First-principles data

Within Boltzmann equation in the hybrid HSE06, trigonal GaGeO₃ [P-31m] is found to have a share of the lattice thermal conductivity that is tunnelling between modes at 300 K by the Boltzmann equation in HSE06 of 1.62 %, a ratio of the best direction's lattice thermal conductivity to the worst's at 300 K by the Boltzmann equation in HSE06 of 1.42, a lattice thermal conductivity in HSE06 at 300 K in the worst direction of 20.26 W/(m K), a mean width of the phonons, as a share of their frequency, at 300 K by the Boltzmann equation in HSE06 of 1.29 % and a mean lattice thermal conductivity at 300 K by the Boltzmann equation in HSE06 of 25.89 W/(m K).
Within r2SCAN, tetragonal Tc₂Ge [I4/mmm] is found to have a logarithmic mean energy of the phonons that couple in r2SCAN of 19.9 meV, a London penetration depth without defects in r2SCAN of 44 nm, a coherence length without defects in r2SCAN of 189 nm, a spread of the superconducting gap over the Fermi surface in r2SCAN of 51 % and a product of λ and the phonons' mean square energy in r2SCAN of 273 meV².
Within Meep, on PBEsol, orthorhombic Ga₉Mg₂La₃ [Immm] (gap: HSE06, wavelength: 248, period: 100, width: 30, height: 150) is found to have a wire-grid extinction ratio at 248 nm of 22.8 dB and a wire-grid transmittance at 248 nm of 53 %.
Within r2SCAN, orthorhombic BeY₂CaO₅ [Pna2₁] is found to have an electronic permittivity by r2SCAN of 4.06.
CoPd2F9 [P-3] (temperature: 300) was studied in Boltzmann equation in r²SCAN, where its mean width of the phonons, as a share of their frequency, at 300 K by the Boltzmann equation in r2SCAN equals 2.40 %.
orthorhombic Lu₂SrSe₄ [Pnma] was studied in r²SCAN+rVV10, where its density equals 6.76 g/cm³, its energy above competing phases equals -36 meV/atom and its cohesive energy equals 5.33 eV/atom. Measurements on Lu2SrSe4 (Pnma) find a density of 6.74 g/cm³ (CaFe2O4 type, X-ray density).
tetragonal Zr₂Sr₃O₇ [I4/mmm] was studied in HSE06, where its computed least direct gap equals 5.03 eV and its computed band gap with spin-orbit coupling equals 4.75 eV.
half-Heusler SnAuMg was studied in PBEsol, where its net moment equals 0.00 μB per atom.
Within r²SCAN, with independent particles, hexagonal Al₂MnSi [P6₃/mmc] is found to have a film's extinction coefficient k at 365 nm of 2.22 and a film's refractive index n at 365 nm of 4.40.
Within r2SCAN, orthorhombic CoSc₂P [Amm2] is found to have a shear modulus of 69 GPa and a Young's modulus of 169 GPa.
wurtzite-derived zinc silicon nitride (wavelength: 248, thickness: 2000, diameter: 80, bias: 5, gap: HSE06, bands: semilocal, electron mobility: 10000) was studied in HSE06, without spin-orbit coupling (remark: with an input set by hand), where its computed band gap in the photodiode equals 4.85 eV.
cubic OsAs₁₂O₂₀ [I23] was studied in HSE06, where its computed band gap equals 1.90 eV.
Within r2SCAN, orthorhombic CdMg₂Se₃ [Cmc2₁] is found to have an energy of formation of -1.24 eV per atom.
Within r2SCAN, tetragonal Ga₃Mn₂ [P4/m] is found to have a largest atomic moment of 3.43 μB, a magnetisation of 0.00 T, a size of the spin polarisation at Fermi level of 0.00 % and a lead of parallel spins over the best other order of -84 meV per magnetic atom.
Rb2HgGeTe4 [I-42m] was studied in HSE06, where its computed band gap equals 1.07 eV.
Within r2SCAN, tetragonal Mg₂BaGe₂ [I4/mmm] is found to have a volume of 24.7 Å³ per atom. In the lab, Mg2BaGe2 (I4/mmm) shows a volume of 24.71 Å³/atom (diffraction).